DFT results

When a neutral Ti vacancy (site 1 of 3) in Ti8Si7Ge in C2/m (32-atom cell, from the pure elements) is calculated with r2SCAN+rVV10 (remark: doubtful: it includes the strain energy of another functional's geometry), the ΔE_f is 1.53 eV. When the (110) surface of Th3B2C3 in P2/m (10.4 Å film) is calculated with r2SCAN meta-GGA, the DOS within ~0.2 eV of E_F is 0.299 states/eV per atom. We ran DFT (PBEsol) on monoclinic ordered In0.25Al0.75As (010) in Cm, monoclinic (6.1 Å film) and found that its computed lowest direct band-gap energy E_dir is 0.949 eV. We ran r2SCAN meta-GGA on a W_Mo center in scheelite-type lead molybdate (1 in 4) and found that its lattice parameter a is 5.462 angstrom, its unit-cell parameter c is 12.06 angstrom, its avg. dopant–NN distance (4 neighbors) is 1.787 angstrom and its volume change per atom is 0.198 %. When hexagonal RhCu in P-6m2, hexagonal is calculated with DFT (PBE), the V/N is 13.3 Å^3/atom. We ran DFT (PBE) on the (11-20) surface of HgZnSe2 in P3m1 (6.2 Å film) (remark: doubtful: it includes the strain energy of another functional's geometry) and found that its γ_surf is 0.19 J/m^2. We ran DFT (PBEsol) on an isolated sheet of tin disulfide and found that its VBM depth below vacuum is 6.73 eV. We ran DFT (PBE) on a Bi_Si center (site 2 of 5) in monoclinic ordered Si2.5Ge0.5C2 in Cm, monoclinic (1 in 15) and found that its substitutional energy is 4.71 eV. We ran r2SCAN+rVV10 on an As_Se center (site 3 of 4) in trigonal Sn3PtSe8 in P-3m1, trigonal (4.17% As) and found that its lattice parameter a is 3.813 angstrom, its unit-cell parameter c is 23.43 angstrom, its avg. dopant–NN distance (3 neighbors) is 2.695 angstrom and its volume change per atom is -2.025 %. When Hf2MoWO10 in Cm is calculated with DFT (PBEsol), the mass density is 6.994 g cm⁻³, the ⟨d_NN⟩ is 1.884 angstrom, the lattice parameter a is 7.791 angstrom, the unit-cell edge length b is 7.558 angstrom, the unit-cell parameter c is 7.055 angstrom and the cell angle beta (conventional cell) is 114.4 deg. When a sheet of TaMoS4 is calculated with DFT (PBEsol), the lattice parameter a is 3.234 angstrom, the unit-cell edge length b is 5.609 angstrom and the geometric thickness (center to center of the outermost atoms) is 3.115 angstrom. We ran r2SCAN meta-GGA on orthorhombic Ga5NP3As (100) in Imm2, orthorhombic (5.6 Å film) and found that its ⟨d_NN⟩ is 2.228 angstrom, its height difference between the highest and lowest nuclei in the film is 4.488 angstrom and its minimum interatomic distance is 1.945 angstrom. We ran DFT (PBEsol) on a Vac_In× center (next to 1 As and 3 P) in orthorhombic ordered InP0.75As0.25 in Amm2, orthorhombic (32-atom cell, from the pure elements) and found that its ΔE_f is 3.86 eV. We ran rev-vdW-DF2 on tetragonal GaSnTe2 (110) in P4/mmm, tetragonal (6.1 Å film) and found that its DOS within ~0.2 eV of E_F is 0.494 states/eV per atom. We ran DFT (PBE) on tetragonal Na5SrCaP3 (100) in I-4m2, tetragonal (5.0 Å film) and found that its γ_surf is 0.33 J/m^2. We ran DFT (PBE) on rhombohedral Pb4SnSe3Te2 in R3m, rhombohedral and found that its hole conductivity effective mass (directional harmonic mean) is 0.122 m_0. We ran DFT-LDA on rhombohedral alumina (11-20) in R-3, rhombohedral (4.8 Å film) and found that its computed lowest direct band-gap energy E_dir is 3.373 eV. When bulk Al2O3 (R-3c) is measured, the band gap is 8.8 eV. We ran DFT-LDA on a neutral Sc vacancy in Sc2InN3 in P-3m1 (under +3% of biaxial strain in the (0001) plane ({111} on the underlying cubic axes), 24-atom cell) and found that its average outward displacement of the defect's nearest neighbors is 0.146 angstrom and its largest host-atom relaxation distance is 0.160 angstrom. We ran PET-OMat-S (machine-learned potential) on monoclinic SnGe2Se3 (010) in Cm, monoclinic (4.0 Å film) and found that its γ_surf is 0.15 J/m^2. We ran LDA (VWN)+SOC on ruthenium (0001) (8.5 Å film) and found that its DOS within ~0.2 eV of E_F is 1.194 states/eV per atom. We ran HSE06 hybrid DFT on hexagonal lead sulfide (10-10) in P63mc, hexagonal (10.7 Å film) and found that its computed lowest direct band-gap energy E_dir is 1.356 eV. Measurements on bulk PbS (rocksalt, Fm-3m) find a smallest direct gap of 0.41 eV (300 K, direct). We ran WC on In4GaAs5 in Imm2 (remark: doubtful: it includes the strain energy of another functional's geometry) and found that its ΔE_f is -0.21 eV/atom. When an As_Te center (site 5 of 5) in monoclinic In3GaGeTe5 in C2, monoclinic (1 in 15) is calculated with r2SCAN meta-GGA, the lattice parameter a is 7.450 angstrom, the unit-cell edge length b is 21.47 angstrom, the unit-cell parameter c is 4.295 angstrom, the avg. dopant–NN distance (6 neighbors) is 2.785 angstrom and the volume change per atom is -1.694 %. When a Vac_O× center in rhombohedral ferric oxide in R-3c, rhombohedral (40-atom cell) is calculated with DFT (PBEsol), the average outward displacement of the defect's nearest neighbors is -0.082 angstrom and the largest host-atom relaxation distance is 0.113 angstrom. We ran DFT (PBEsol) on niobium (111) (6.6 Å film) and found that its ⟨d_NN⟩ is 2.653 angstrom, its height difference between the highest and lowest nuclei in the film is 4.982 angstrom and its minimum interatomic distance is 2.491 angstrom. We ran DFT (PBEsol) on cubic ZnCuAl4O8 in F-43m, cubic and found that its net magnetic moment μ is 0.07 μB per atom. When cubic ordered Al0.25Ga0.75N in P-43m, cubic is calculated with PET-OMat-S (machine-learned potential), the ΔE_f is -0.75 eV/atom. When tetragonal ZrCuSiAs in P4/nmm, tetragonal is calculated with r2SCAN meta-GGA, the DOS within ~0.2 eV of E_F is 0.160 states/eV per atom. We ran HSE06@PBE on As substituting for O in Y2O3 in R-3c (1 in 18) and found that its computed largest gap near E_F is 2.007 eV, its computed gap between the highest occupied and lowest unoccupied levels is 1.198 eV, its total spin magnetic moment of the cell is 1 Bohr magnetons and its maximum local spin moment is 0.272 Bohr magnetons. When undoped Y2O3 (Ia-3) is measured, the band gap is 5.6 eV (approximate value). When a sheet of tetragonal AgI in P4/nmm (1 layer) is calculated with HSE06 hybrid DFT, the electron affinity is 3.23 eV. When orthorhombic PdNiSi2 (010) in Pmn21, orthorhombic (16.0 Å film) is calculated with AM05 (remark: doubtful: it includes the strain energy of another functional's geometry), the γ_surf is 2.01 J/m^2. We ran DFT (PBEsol) on the (010) surface of SnGeO4 in Cmmm (6.6 Å film) and found that its computed E_g is 1.34 eV.